Simulation summary

| crystal | symmetry | system | theory | remark | result | experimental value |
|---|---|---|---|---|---|---|
| Sr2ZrSnO6 | P4/mbm, No. 127 | - | r2SCAN | - | volume per atom 13.6 Å³ per atom | - |
| LuTaO4 | P-4m2, No. 115 | - | PBE | doubtful: it includes the strain energy of another functional's geometry | E_form -3.07 eV/atom | - |
| MgZn4S5 | R3m, No. 160 | - | PBEsol | - | volume per atom 19.9 Å³ per atom | - |
| Ga2PAs | P3m1 | - | GW (G0W0 from PBE) | - | calculated band gap Eg 1.19 eV | Ga2PAs (alloy, F-43m): band gap = 2.0 eV (300 K) |
| cubic perovskite SrHfO3 | - | - | PBEsol | - | volume per atom 13.9 Å³ per atom | - |
| Pb2SbVO6 | Pmm2, No. 25 | - | PBEsol | - | volume per atom 14.5 Å³ per atom | - |
| Al8P7As | R3m | - | LDA | - | volume per atom 20.3 Å³ per atom | - |
| cubic SrTiO3 | Pm-3m | -1.2% uniaxial strain along [111] | LDA | - | calculated band gap Eg 1.76 eV | unstrained SrTiO3 (Pm-3m): band gap = 3.2 eV (powder, photoelectrochemical photocurrent spectrum) |
| β-Ge3N4 | P63/m | - | PBE | doubtful: it includes the strain energy of another functional's geometry | E_form 0.00 eV/atom | Ge3N4 (phase not stated): formation enthalpy = -15.1 kcal/mol (298 K) |
| In2PAs | P-4m2, No. 115 | - | PET-OMAD-S (machine-learned potential) | without LO-TO splitting | highest phonon wavenumber at q = 0 (without LO–TO splitting) 297 cm^-1 | - |
| Ni5CuSe6 | R-3, No. 148 | - | MACE-MPA-0 (machine-learned potential) | - | E_form -0.22 eV/atom | - |
| PbSiGe2 | Pmm2, No. 25 | +1.5% strain applied along the [100] axis | rev-vdW-DF2 | - | energy difference ΔE with respect to the unstrained lattice 1.364 meV per atom; applied uniaxial stress (σ > 0 for tension) 1.004 GPa | - |
| MgLiSn | F-43m, No. 216 | +1% strain applied along the [111] axis | PET-OMAD-S (machine-learned potential) | - | volume per atom 21.5 Å³ per atom | - |
| Sc2Ga3Al3N8 | Pm | - | PBEsol | - | harmonic average of the effective mass of holes over crystal directions 0.671 m_0 | - |
| Cd6SeTe5 | Cmmm, No. 65 | - | r2SCAN | - | density of states within about 0.4 eV of the Fermi energy 0.409 states/eV per atom | - |
| PbSe | Cmcm, No. 63 | +2.4% strain applied along the [100] axis | r²SCAN+rVV10 | without LO-TO splitting | highest phonon wavenumber at q = 0 (without LO–TO splitting) 147 cm^-1 | - |
| β-quartz SiO2 | - | (0001) plane strained biaxially by -2% | PBEsol | - | energy difference ΔE with respect to the unstrained lattice 4.946 meV per atom; mean in-plane normal stress in the tension-positive convention -2.790 GPa | - |
| Mg4SSeTe2 | Cm, No. 8 | - | PBEsol+D3(BJ) | - | harmonic average of the effective mass of holes over crystal directions 0.554 m_0 | - |
| W3MoTe8 | P-6m2, No. 187 | (0001) plane strained biaxially by +3% | rev-vdW-DF2 | - | volume per atom 26.6 Å³ per atom | - |
| MoCoSi | Amm2 | +1% uniaxial strain along [001] | PBEsol | - | unit-cell parameter a 7.359 Å; length of lattice vector b 4.777 Å; c lattice constant 8.217 Å; volumetric mass density 8.415 g/cm^3; average distance from each atom to its closest neighbor 2.401 Å; shortest Mo–neighbor distance in the first coordination shell 2.658 Å | - |
| 2H-WSe2 | - | (0001) plane strained biaxially by +1.6% | PET-OMAD-S+D3(BJ) (machine-learned potential) | - | energy difference ΔE with respect to the unstrained lattice 7.594 meV per atom; mean in-plane normal stress in the tension-positive convention 3.926 GPa | - |
| CSiGe2 | R3m, No. 160 | - | SevenNet-0 (machine-learned potential) | - | volume per atom 16.2 Å³ per atom | - |
| GaSe | - | nanosheet | r2SCAN | without LO-TO splitting | highest phonon wavenumber at q = 0 (without LO–TO splitting) 308 cm^-1 | - |
| AlP | Pa-3 | - | PBEsol | - | G_VRH 49.66 GPa; E_Hill 124.8 GPa; elastic stiffness constant C11 148.4 GPa; elastic stiffness constant C12 54.14 GPa; elastic stiffness constant C44 51.40 GPa | - |